Simulation summary

TaPt3 (space group Pmmn) / r2SCAN / average DOS within approximately ±0.4 eV of the Fermi level: 0.498 states/eV per atom
Pt5Al (space group P4/mmm), neutral Al vacancy, 54-atom cell / PBEsol / average DOS within approximately ±0.4 eV of the Fermi level: 1.030 states/eV per atom
L12 NbRh3 / PBEsol / average DOS within approximately ±0.4 eV of the Fermi level: 0.617 states/eV per atom
orthorhombic Cd3Ga (space group Cmcm) / r2SCAN / average DOS within approximately ±0.4 eV of the Fermi level: 0.328 states/eV per atom
rhombohedral Ge4C (space group R-3m), arsenic dopant on a germanium site (As_Ge) (site 3 of 4), 1 out of 24 / r2SCAN / average DOS within approximately ±0.4 eV of the Fermi level: 0.145 states/eV per atom
rhombohedral PbRu2TiO6 (space group R3), tin dopant on a lead site (Sn_Pb), 1 out of 4 / r2SCAN+rVV10 / average DOS within approximately ±0.4 eV of the Fermi level: 0.354 states/eV per atom / spin polarisation in the vicinity of the Fermi level: -58.75 % / net magnetic moment of the simulation cell (spin only): 6 μB / largest local magnetic moment (spin contribution): 0.834 μB
ZrCuGa (space group Pnma) / PBEsol / average DOS within approximately ±0.4 eV of the Fermi level: 0.701 states/eV per atom
hexagonal Fe3GeTe2 (FGT) (space group P63/mmc) / HSE06+D3(BJ) / average DOS within approximately ±0.4 eV of the Fermi level: 0.289 states/eV per atom / spin polarisation in the vicinity of the Fermi level: -9.52 % / largest local magnetic moment (spin contribution): 3.165 μB [expt.: ordered moment 1.625 μB (for Fe, saturation moment per Fe at 0 K)]
Sr2IrRh4Sb3 (space group P-4m2) / r2SCAN+SOC / average DOS within approximately ±0.4 eV of the Fermi level: 0.661 states/eV per atom
Zr4InC2S (space group P-6m2), neutral C interstitial, 32-atom cell / HSE06 (remark: doubtful: the average over energy may be far from the value at the Fermi level itself, and can even change the other way) / average DOS within approximately ±0.4 eV of the Fermi level: 0.288 states/eV per atom
tetragonal Sr3Ti2O6 (space group I4/mmm), nitrogen dopant on an oxygen site (N_O) (next to 1 Ti), 8.33% N doping / TM / average DOS within approximately ±0.4 eV of the Fermi level: 0.318 states/eV per atom
orthorhombic Y5Pd2Ag (space group Fmmm), neutral yttrium vacancy defect (Vac_Y) (3-fold site), 32-atom host supercell / HSE06 / average DOS within approximately ±0.4 eV of the Fermi level: 0.844 states/eV per atom
rhombohedral Mg3Ni2In2 (space group R-3m), neutral nickel-on-magnesium antisite (Ni_Mg) (14-fold site), 28-atom host supercell / PBEsol / average DOS within approximately ±0.4 eV of the Fermi level: 0.377 states/eV per atom
Mo3VSe8 (space group Pmm2), S substituting for Se (site 2 of 4), 3.12% S / BEEF-vdW / average DOS within approximately ±0.4 eV of the Fermi level: 0.361 states/eV per atom
MgTi4O8 (space group F-43m) / BEEF-vdW / average DOS within approximately ±0.4 eV of the Fermi level: 0.387 states/eV per atom
orthorhombic TiNbWRu (space group Pmmm), neutral titanium-on-niobium antisite (Ti_Nb), 32-atom host supercell / HSEsol / average DOS within approximately ±0.4 eV of the Fermi level: 0.525 states/eV per atom
triclinic V3MnRe2Co3Pt3 (space group P-1) / PBEsol (remark: doubtful: it relaxed to a cell whose proportions differ from the given one's by over 8%) / average DOS within approximately ±0.4 eV of the Fermi level: 0.820 states/eV per atom / spin polarisation in the vicinity of the Fermi level: 2.21 % / Hill shear modulus: 157.7 GPa / VRH-averaged elastic modulus E: 395.6 GPa / largest normal-mode wavenumber at the simulation cell's Brillouin-zone center: 286.3 1/cm / largest local magnetic moment (spin contribution): 2.347 μB
PtTe2 (space group P-3m1) / r2SCAN+D3(BJ)+SOC / average DOS within approximately ±0.4 eV of the Fermi level: 0.368 states/eV per atom
hexagonal Y3PtAl3Ge2 (space group P-62m), neutral germanium vacancy defect (Vac_Ge), 27-atom host supercell / optB88-vdW / average DOS within approximately ±0.4 eV of the Fermi level: 0.404 states/eV per atom
Ba4SrGaAl5 (space group P-6m2), neutral Al vacancy (3-fold site), 33-atom cell / HSE06 / average DOS within approximately ±0.4 eV of the Fermi level: 0.537 states/eV per atom
monoclinic WTi7Si5Ge3 (space group Pm), neutral titanium vacancy defect (Vac_Ti) (site 3 of 7), 32-atom host supercell / r2SCAN-L / average DOS within approximately ±0.4 eV of the Fermi level: 0.606 states/eV per atom
A15 Mo3Ge / mBEEF / average DOS within approximately ±0.4 eV of the Fermi level: 0.489 states/eV per atom
Ba2RhPdGa (space group P4/nmm), Rb substituting for Ba (10-fold site), 25% Rb / r2SCAN / average DOS within approximately ±0.4 eV of the Fermi level: 0.431 states/eV per atom
orthorhombic CaAg4P2 (space group Cmmm), silicon dopant on a phosphorus site (Si_P), 8.33% Si doping / PBEsol / average DOS within approximately ±0.4 eV of the Fermi level: 0.243 states/eV per atom